Calculated properties

formula & space group & system & theory & volume [Å³ per atom] & observed \\
\hline
MgCu2O3 & Pmmn & -1.5% biaxial strain in the (001) plane & DFT (PBEsol) & 9.8 & unstrained MgCu2O3 (Pmmn): volume = 9.94 Å³/atom (diffraction) \\
4H diamond (carbon) & - & [0001] axis strained uniaxially by -0.8% & SCC-DFTB (tight binding) & 5.6 & unstrained C (Fd-3m): volume = 5.67 Å³/atom (323 K, diffraction) \\
hafnium zirconate & P$\bar{4}$m2 & biaxially strained by -1.5% in the (001) plane & DFT (PBEsol) & 10.7 & - \\
chalcopyrite copper gallium ditelluride & - & - & DFT (PBEsol) & 26.8 & - \\